First-principles data

crystal  space group  case  method  remark  result  expt.
HfAuIn  No. 216  -  SCAN  -  volume 22 A^3/atom  -
Rb4Au2HCl  No. 10  -  DFT (PBEsol)  -  direction-averaged optical dielectric constant 3.444; isotropically averaged refractive index n(λ → ∞) 1.856  -
SnPtO4  No. 10  -  MACE-MPA-0 (machine-learned potential)  doubtful  volume 12 A^3/atom  -
TiPtCu2  P4/mmm  -  DFT (PBEsol)  -  lowest zone-center optical phonon frequency (negative if imaginary) 113.6 1/cm  -
GaAl2N2P  No. 156  uniaxial strain ∥ [11-20]: -2.25%  r2SCAN meta-GGA  -  length of lattice vector a 3.355 Å; c-axis length 8.457 Å; ρ 3.738 g/cm3; ⟨dNN⟩ 1.984 Å; shortest bond length from Ga to its first coordination sphere 1.963 Å; distance from Ga to its farthest first-shell neighbor 2.032 Å  -
PbSi2  No. 10  -  DFT-LDA  -  volume 25 A^3/atom  -
Pt3Cu5  No. 166  -  HSE06 hybrid DFT  -  E_f -0.2 eV per atom  -
NaMgAu2In2  No. 164  -  DFT (PBEsol)  -  lowest zone-center optical phonon frequency (negative if imaginary) 41.12 1/cm  -
Cd4S2SeTe  Amm2  -  vdW-DF-C09  -  E_f -0.5 eV per atom  -
V2Au  C2/m  -  DFT (PBEsol)  -  K0 191 GPa  -
ordered SrS0.75Se0.25  No. 123  pressure: 0.5 GPa  r2SCAN meta-GGA  without LO-TO splitting  highest phonon wavenumber at q = 0 (without LO–TO splitting) 247 1/cm  -
In5AlP4As2  No. 156  under biaxial strain of +1.6% in the (0001) plane  r2SCAN meta-GGA  -  lowest zone-center optical phonon frequency (negative if imaginary) 33.63 1/cm  -
Ga2AlSb3  No. 119  uniaxial strain ∥ [100]: +3.6%  OFR2  -  volume 29 A^3/atom  -
CsSbCl6  No. 148  -  HSE06 hybrid DFT  -  calculated band gap Eg 3.4 eV  -
CoCu4In  No. 216  -  PET-OMat-S (machine-learned potential)  not the ground state  G_Hill 38.75 GPa; Hill-averaged Young's modulus 104.9 GPa; stiffness matrix element C11 158.7 GPa; stiffness matrix element C12 99.22 GPa; stiffness matrix element C44 46.23 GPa; Poisson's ratio νH in the Hill approximation 0.353  -
Hf6O  P-31m  -  PET-OMAD-S (machine-learned potential)  -  lowest zone-center optical phonon frequency (negative if imaginary) 86.80 1/cm  -
ordered GaP0.25As0.5Sb0.25  No. 38  -  r2SCAN meta-GGA  -  volume 24 A^3/atom  -
Li2ScBiTe4  P2/m  -  PET-MAD-S 1.6 (machine-learned potential)  -  E_f -1.0 eV per atom  -
NbAu2  No. 191  pressure: 12 GPa  vdW-DF-cx  -  volume 16 A^3/atom  NbAu2 (P6/mmm) at ambient pressure: volume = 16.89 Å³/atom (diffraction)
MoTi8  No. 139  -  PET-OMat-S (machine-learned potential)  -  E_f 0.0 eV per atom  -
Ba6SnS8  No. 225  -  PET-MAD-S 1.6 (machine-learned potential)  -  lowest zone-center optical phonon frequency (negative if imaginary) 54.87 1/cm  -
AlSbSiS  P3m1  -  TASK  doubtful  directional harmonic mean hole mass ⟨1/mh*⟩⁻¹ 0.224 mₑ  -
AsBi4P  Cm  -  DFT-LDA  doubtful: the cell and its end members may not have kept one structure  mixing energy relative to AsP5 and AsBi5 in the Cm structure 50.54 meV atom⁻¹  -
ordered InSe0.75S0.25  No. 160  under biaxial strain of -1% in the (0001) plane  HSE06+D3(BJ)  -  lowest zone-center optical phonon frequency (negative if imaginary) 22.48 1/cm  -
TiTaSi2  No. 71  -  MACE-MPA-0 (machine-learned potential)  -  E_f -0.4 eV per atom  -
YAsO3  R3m  -  HSE06 hybrid DFT  -  E_f -2.6 eV per atom  -
NiAl2  No. 225  -  DFT (PBEsol)  -  E_f -0.4 eV per atom  -
ordered Ba0.25Sr0.75NiSi  No. 107  under biaxial strain of +1.5% in the (100) plane  r2SCAN meta-GGA  -  density of states within about 0.4 eV of the Fermi energy 0.658 states/eV per atom; strain-induced change in total energy 2.141 meV atom⁻¹; average in-plane normal stress (+ tensile, − compressive) 0.893 GPa  -
LuInSe2  R3m  -1% biaxial strain in the (0001) plane  PET-MAD-S 1.6 (machine-learned potential)  -  lowest zone-center optical phonon frequency (negative if imaginary) 40.88 1/cm  -
TiBiSe2  P-6m2  -  DFT (PBEsol)  -  lowest zone-center optical phonon frequency (negative if imaginary) 33.92 1/cm  -
Ti4AlAg3  No. 139  -  DFT (PBEsol)  -  calculated band gap Eg 0.0 eV  -
NTe2O  No. 2  -  rVV10  -  K0 31 GPa  -